| Crystal | Symmetry | Case | experimental value | Functional | Remark | Result |
|---|---|---|---|---|---|---|
| Ba₂AgAu₄Sb₃ | P4̄m2 | - | - | HSE06 | - | density of states N(E) averaged over approximately E_F ± 0.2 eV 0.226 states/eV per atom |
| Ag2Al | Cmcm | - | - | r2SCAN+SOC | - | density of states N(E) averaged over approximately E_F ± 0.2 eV 0.264 states/eV per atom |
| La₂RhPt₃Sn₄ | P4̄m2 | at 4 GPa | - | PBEsol | - | density of states N(E) averaged over approximately E_F ± 0.2 eV 0.635 states/eV per atom |
| CsCl-type iron monoaluminide | - | [110] axis strained uniaxially by -2% | unstrained FeAl (Pm-3m): ordered moment = 0 μB (for Fe) | r2SCAN+SOC | - | density of states N(E) averaged over approximately E_F ± 0.2 eV 1.032 states/eV per atom; maximum site-projected spin moment 0.885 μ_B; max. abs. orbital moment on a single atom 0.047 μ_B |
| Th2NiSnN2As2 | P-4m2 | - | - | BEEF-vdW | - | density of states N(E) averaged over approximately E_F ± 0.2 eV 0.214 states/eV per atom |
| Gd₂MoO₂ | I4/mmm | - | - | MVS | - | density of states N(E) averaged over approximately E_F ± 0.2 eV 0.114 states/eV per atom; near-E_F spin polarization -56.70 %; maximum site-projected spin moment 6.776 μ_B |
| ZrInSn | Cmcm | - | - | PBEsol | - | density of states N(E) averaged over approximately E_F ± 0.2 eV 0.503 states/eV per atom |
| CaLaGaGe | Amm2 | in the CaLaGaSi lattice | - | vdW-DF3-opt1 | - | density of states N(E) averaged over approximately E_F ± 0.2 eV 0.489 states/eV per atom; average Fermi velocity 3.113 10⁵ m/s |
| Nb₂Ni₃Si₄ | P3̄m1 | - | - | HSE06 | - | density of states N(E) averaged over approximately E_F ± 0.2 eV 0.235 states/eV per atom |
| Pd₂CuSn | P4/mmm | - | - | PBEsol | - | density of states N(E) averaged over approximately E_F ± 0.2 eV 0.598 states/eV per atom |
| A15 V₃Al | - | - | - | r2SCAN | doubtful: the cell's symmetry or starting geometry may have kept it from a lower structure | density of states N(E) averaged over approximately E_F ± 0.2 eV 1.823 states/eV per atom |
| LiAu₂Al | Fm3̄m | in the ZrAu₂Al lattice | - | LDA (VWN)+SOC | - | density of states N(E) averaged over approximately E_F ± 0.2 eV 0.305 states/eV per atom; average Fermi velocity 11.16 10⁵ m/s |
| Al₄Ni₃Ag | P4̄m2 | - | - | r2SCAN | - | density of states N(E) averaged over approximately E_F ± 0.2 eV 0.329 states/eV per atom |
| CmPt2 | Fd-3m | at 3 GPa | - | r2SCAN | - | density of states N(E) averaged over approximately E_F ± 0.2 eV 0.386 states/eV per atom; near-E_F spin polarization 20.04 %; maximum site-projected spin moment 6.871 μ_B |
| SrCd₅Bi₄ | P3̄m1 | [112̄0] axis strained uniaxially by +1% | - | SCAN | - | density of states N(E) averaged over approximately E_F ± 0.2 eV 0.246 states/eV per atom |
| Nb₄Ni₃ | P6/mmm | in the Nb₄Au₃ lattice | - | HSE06 | - | density of states N(E) averaged over approximately E_F ± 0.2 eV 0.842 states/eV per atom; shear modulus (VRH average) 61.47 GPa; E_Hill 144.5 GPa; elastic stiffness constant C11 157.6 GPa; elastic stiffness constant C12 19.79 GPa; elastic stiffness constant C13 30.64 GPa |
| V₈W | I4/mmm | - | - | vdW-DF3-opt1 | - | density of states N(E) averaged over approximately E_F ± 0.2 eV 1.509 states/eV per atom |
| γ-iron disilicide | - | - | - | SCAN | - | density of states N(E) averaged over approximately E_F ± 0.2 eV 0.841 states/eV per atom; average Fermi velocity 4.348 10⁵ m/s |
| SrNiPdSi | P3̄m1 | - | - | WC | - | density of states N(E) averaged over approximately E_F ± 0.2 eV 0.560 states/eV per atom |
| Ir₄AgCu | Amm2 | - | - | PBEsol | - | density of states N(E) averaged over approximately E_F ± 0.2 eV 1.265 states/eV per atom |
| Pd2In3 | P-3m1 | -3% biaxial strain in the (10-10) plane | - | revTPSS | - | density of states N(E) averaged over approximately E_F ± 0.2 eV 0.290 states/eV per atom |
| Ba₃Au₂P₄ | C2/m | - | - | rev-vdW-DF2 | doubtful | density of states N(E) averaged over approximately E_F ± 0.2 eV 0.337 states/eV per atom |
| AuPbBi | P3m1 | - | - | HSE06 | - | density of states N(E) averaged over approximately E_F ± 0.2 eV 0.357 states/eV per atom; average Fermi velocity 10.10 10⁵ m/s |
| aluminium monotelluride (AlTe) | Fm3̄m | in the InTe lattice | - | HSE06 | - | density of states N(E) averaged over approximately E_F ± 0.2 eV 0.481 states/eV per atom; average Fermi velocity 9.285 10⁵ m/s |